At the the RPA on formation and cohesion (on PBEsol's orbitals) level, orthorhombic Al2BaTe4 [Ama2] shows a RPA energy of formation ΔE_f of -1.08 eV/atom and an E_coh (RPA) of 3.47 eV/atom.

According to the RPA on formation and cohesion (on PBEsol's orbitals), LaRhGe [P213] has a RPA energy of formation ΔE_f of -0.82 eV/atom.

At the the RPA on formation and cohesion (on PBEsol's orbitals) level, BaCuSb [P63/mmc] shows a RPA energy of formation ΔE_f of -0.84 eV/atom and an E_coh (RPA) of 3.41 eV/atom.

According to the RPA on formation and cohesion (on PBEsol's orbitals), B20 RhSi [P213] has a RPA energy of formation ΔE_f of -0.76 eV/atom and an E_coh (RPA) of 5.63 eV/atom. As measured, it has a formation enthalpy of -122.17 kJ/mol.

According to the RPA on formation and cohesion (on PBEsol's orbitals), rock-salt LaS [Fm-3m] has a RPA energy of formation ΔE_f of -2.28 eV/atom. Experimentally, it has a formation enthalpy of -455 kJ/mol, or -2.36 eV/atom (298 K, thermochemical tables).

According to the RPA on formation and cohesion (on PBEsol's orbitals), CrSi2 [I4/mmm] has a RPA energy of formation ΔE_f of -0.28 eV/atom and an E_coh (RPA) of 4.42 eV/atom. As measured, CrSi2 (P6222) has a formation enthalpy of -23.1 kcal/mol (298 K).

According to the RPA on formation and cohesion (on PBEsol's orbitals), CsCl-type CuY has a RPA energy of formation ΔE_f of -0.27 eV/atom and an E_coh (RPA) of 3.89 eV/atom. Experiment gives it a formation enthalpy of -39 kJ/mol.

At the the RPA on formation and cohesion (on PBE's orbitals) level, CsCl-type OsZr shows a RPA energy of formation ΔE_f of -0.57 eV/atom and an E_coh (RPA) of 7.62 eV/atom.

According to the RPA on formation and cohesion (on PBEsol's orbitals), B2 AlIr [Pm-3m] has a RPA energy of formation ΔE_f of -0.97 eV/atom. Experimentally, AlIr (Pm-3m) has a formation enthalpy of -185 kJ/mol (give or take 0.018, by direct synthesis calorimetry).

At the the RPA on formation and cohesion (on PBEsol's orbitals) level, L12 Pt3Pb [Pm-3m] shows a RPA energy of formation ΔE_f of -0.17 eV/atom.

At the the RPA on formation and cohesion (on PBEsol's orbitals) level, monoclinic LaLiSiO4 [Cc] shows a RPA energy of formation ΔE_f of -3.19 eV/atom.

At the the RPA on formation and cohesion (on PBEsol's orbitals) level, orthorhombic Cu3LiSi [Cmcm] shows a RPA energy of formation ΔE_f of -0.15 eV/atom and an E_coh (RPA) of 3.24 eV/atom.